Calculated properties

Within PET-MAD-S 1.6 (machine-learned potential), YSc$_2$InN$_4$ (space group I$\bar{4}$m2, No. 119) is found to have a G$_{VRH}$ of 124.4 GPa, a VRH-averaged elastic modulus E of 304.5 GPa, a stiffness matrix element C11 of 330.4 GPa, a stiffness matrix element C12 of 102.0 GPa, a stiffness matrix element C13 of 114.2 GPa and a stiffness matrix element C33 of 329.8 GPa.
2H-LiNbS$_2$ (pressure: 8 GPa) was studied in PBE, where its a-axis length equals 3.296 Å, its c lattice constant equals 12.44 Å, its theoretical density equals 4.653 g/cm3, its mean nearest-neighbor separation equals 2.451 Å, its minimum distance from Nb to its nearest neighbors equals 2.469 Å and its longest Nb bond length in the first coordination shell equals 2.469 Å. Experimentally, LiNbS2 (P63/mmc) at ambient pressure has a = 3.331, c = 12.9 Å (diffraction).
ZrN (zirconium nitride) (space group P6$_3$/mmc, No. 194) ((0001) in-plane biaxial strain of -0.5%) was studied in LDA, where its calculated E$_g$ equals 0.00 eV. In the lab, unstrained ZrN (NaCl type, Fm-3m) shows a band gap of 0 eV (a metal, no gap).
Within PBE, TiSeTe (space group P$\bar{6}$m2, No. 187) is found to have a density of states within about 0.2 eV of the Fermi energy of 0.612 states/eV per atom.